crystal	space group	system	theory	remark	result	experiment
Cd2SnBr6	-	two-dimensional crystal	PBE+D3(BJ)	-	electron affinity 4.00 eV	-
NaTi2V3O8	#8	-	PBE+U	-	volume 11.8 Å³ per atom	-
Ti2RuCu	#123	-	MACE-MPA-0 (machine-learned potential)	-	volume 14.4 Å³ per atom	-
HgZnSTe	P3m1	-	DFT (PBEsol)	-	volume 26.6 Å³ per atom	-
GeZr3O8	R-3m	-	SevenNet-0 (machine-learned potential)	-	bulk modulus 210 GPa	-
Nb2AsP3	#8	-	MACE-MPA-0 (machine-learned potential)	-	bulk modulus 164 GPa	-
Sr3HfMn2O9	#99	-1.5% biaxial strain in the (001) plane	PET-OMat-S (machine-learned potential)	-	volume 12.4 Å³ per atom	-
Cs2Mn3SnF12	#166	-	PBE+U	-	volume 19.0 Å³ per atom	-
HfZrSn2O8	#47	-	PET-OMat-S (machine-learned potential)	without LO-TO splitting	highest zone-center phonon 753 cm⁻¹	-
3R-MoS2	R3m	+2.25% shear strain between [0001] and [11-20]	LDA (VWN)	-	calculated smallest direct gap 1.758 eV	-
ReMoO6	#99	-	DFT (PBEsol)	-	density of states within about 0.2 eV of the Fermi level 0.165 states/eV per atom; shear modulus (Hill average) 104.0 GPa; Young's modulus (Hill average) 269.4 GPa; elastic constant C11 365.4 GPa; elastic constant C12 233.6 GPa; elastic constant C13 114.3 GPa	-
pyrochlore Y2Mn2O7	-	-	DFT (PBEsol)	-	hole mass (harmonic mean over directions) 1.953 m_e; largest spin moment on one atom 2.775 μB	-
TaAl	#65	-	DFT (PBE)	-	density of states within about 0.2 eV of the Fermi level 0.362 states/eV per atom; mean Fermi velocity 5.625 10⁵ m/s; shear modulus (Hill average) 64.17 GPa; Young's modulus (Hill average) 169.4 GPa; Poisson's ratio (Hill average) 0.320; longitudinal speed of sound in a polycrystal 4.863 km/s	-
cobalt aluminide (CoAl)	#12	-2% biaxial strain in the (010) plane	PET-OMat-S (machine-learned potential)	-	volume 11.8 Å³ per atom	-
W2TiMoSe8	#25	-1% biaxial strain in the (010) plane	GFN1-xTB (tight binding)	doubtful: the cell isn't fully relaxed	calculated band gap 0.00 eV	-
MoSTe	P-3m1	-	rev-vdW-DF2	doubtful: the gap is so narrow that the bands may be crossed or inverted	calculated smallest direct gap 1.350 eV	-
LuAuH2F2	#160	-	PET-MAD-S 1.6+D3(BJ) (machine-learned potential)	-	volume 14.5 Å³ per atom	-
yttrium tantalate (YTaO4)	#65	on the lattice of ScTaO4	r2SCAN0	-	calculated smallest direct gap 5.561 eV	unstrained YTaO4 (C2/c): optical gap 5.0 eV (single crystal, absorption edge from Tauc plots of polarized transmittance)
1T-vanadium ditelluride	-	+3% uniaxial strain along [0001]	r2SCAN+rVV10	-	magnetic moment 0.44 μB per atom	-
GeSi3C	#8	+3% biaxial strain in the (001) plane	GFN1-xTB (tight binding)	-	density of states within about 0.2 eV of the Fermi level 0.047 states/eV per atom	-
antiperovskite Fe3RhN	#221	-1% biaxial strain in the (001) plane	LDA (VWN)	-	density of states within about 0.2 eV of the Fermi level 1.156 states/eV per atom; spin polarisation near the Fermi level -16.68 %; largest spin moment on one atom 2.387 μB	-
Ag2I3	#167	-	RPBE	-	density of states within about 0.2 eV of the Fermi level 1.137 states/eV per atom	-
TaNbO5	#6	+2% uniaxial strain along [001], other dimensions held	DFT-LDA	doubtful	mean distance to the nearest neighbour 1.897 Å; shortest distance from O to its first shell of neighbours 1.849 Å	-
PbSnBr4	#129	-	HSE06@PBE	-	calculated smallest direct gap 2.486 eV	-